DFT results

Task: estimate the DFT-r2SCAN result for the Zn_Al defect (site 2 of 5) in trigonal WCrAl10 in P312, #149 (sublattice concentration 1/30).
Answer: density of states within about 0.4 eV of the Fermi level 0.240 states/eV per atom

Task: estimate the PBE+D3(BJ) result for PtCdSb3 in I4mm.
Answer: volume 22.8 Å³/atom

Task: estimate the r2SCAN+rVV10 result for the Sb_Ge defect (next to 1 Se and 5 Te) in monoclinic Sn4Ge2Se3Te3 in Pm, #6 (sublattice concentration 1/4).
Answer: theoretical widest gap near the Fermi level 0.238 eV and theoretical gap between filled and empty levels 0.000 eV

Q: What does PET-OMAD-S (machine-learned potential) give for the (010) monoclinic Nb4CN surface in P2_1/m, #11 (9.3 Å thick film)?
A: The surface energy is 2.86 J/m2.

Q: What does PBE+D3(BJ) give for the (11-20) wurtzite LiCl surface (13.7 Å thick film)?
A: The electron affinity is 1.91 eV.

Q: What does revPBE+D3(BJ) give for BaZn2As2 in Pnma (remark: doubtful: it includes the strain energy of another functional's geometry)?
A: The energy of formation is -0.63 eV/atom.

Task: estimate the HSE06@PBE result for 3C-SiC in F-43m.
Answer: theoretical widest gap near the Fermi level 2.258 eV and theoretical gap between filled and empty levels 2.258 eV
Experiment gives SiC (F-43m) a band gap of 2.3 eV.

Task: estimate the DFT-PBE result for trigonal LaYO3 in P-3m1, #164.
Answer: theoretical widest gap near the Fermi level 3.560 eV and theoretical gap between filled and empty levels 3.560 eV